{"compound": "CuAu-type NaBi", "system": "at 1 gigapascals", "method": "r2SCAN meta-GGA", "volume [Å³/atom]": 28}
{"compound": "CoNiBr4", "system": "sheet, +0.75% biaxial strain in its plane", "method": "LDA+U", "electron affinity [eV]": 5.1}
{"compound": "rhombohedral ordered PbSe0.25Te0.75", "space_group": "R-3m, #166", "system": "(0001) in-plane biaxial strain of +2.4%, no out-of-plane cell relaxation", "method": "DFT-LDA", "calculated smallest direct gap [eV]": 0.541}
{"compound": "DyNi2Si2", "space_group": "I4/mmm", "method": "DFT (PBEsol)", "largest spin moment on one atom [μB]": 4.797}
{"compound": "rhombohedral ordered Ge0.5Si2.5N4", "space_group": "R-3m, #166", "system": "+1.5% (0001) biaxial strain", "method": "DFT (PBEsol)", "lowest optical phonon at the zone centre (negative if imaginary) [cm⁻¹]": 211.5, "mean electronic relative permittivity": 5.658, "long-wavelength refractive index (mean over directions)": 2.379, "birefringence (extraordinary less ordinary index)": -0.002}
{"compound": "InS", "system": "sheet, -1.5% uniaxial strain in its plane, at right angles to a shortest lattice vector", "method": "HSE06@PBE", "electron affinity [eV]": 4.0}
{"compound": "InGaS2", "space_group": "Pmn21", "system": "on the lattice of InGaSe2", "method": "DFT (PBEsol)", "static dielectric constant": 17}
{"compound": "monoclinic Mn4Ir3RhSi4", "space_group": "Pm, #6", "method": "PET-OMat-S (machine-learned potential)", "formation energy [eV/atom]": -0.6}
{"compound": "orthorhombic AlB2P3", "space_group": "Fmm2, #42", "method": "DFT-LDA", "formation energy [eV/atom]": 0.2}
{"compound": "HfZrGe2O8", "space_group": "I-4", "system": "-1.5% uniaxial strain along [110]", "method": "HSE06@PBE", "calculated band gap [eV]": 5.9}
{"compound": "rhombohedral GeTe", "system": "-1.6% (11-20) biaxial strain", "method": "DFT (PBEsol)", "remark": "without LO-TO splitting", "highest zone-center phonon [cm-1]": 116, "lab value": "unstrained GeTe (rhombohedral ferroelectric, R3m): highest zone-centre phonon = 127 cm⁻¹ (Raman scattering)"}
{"compound": "orthorhombic NaLaTi2O6", "space_group": "Imm2, #44", "method": "r2SCAN meta-GGA", "energy relative to the P4/mmm structure [meV/atom]": 10.64}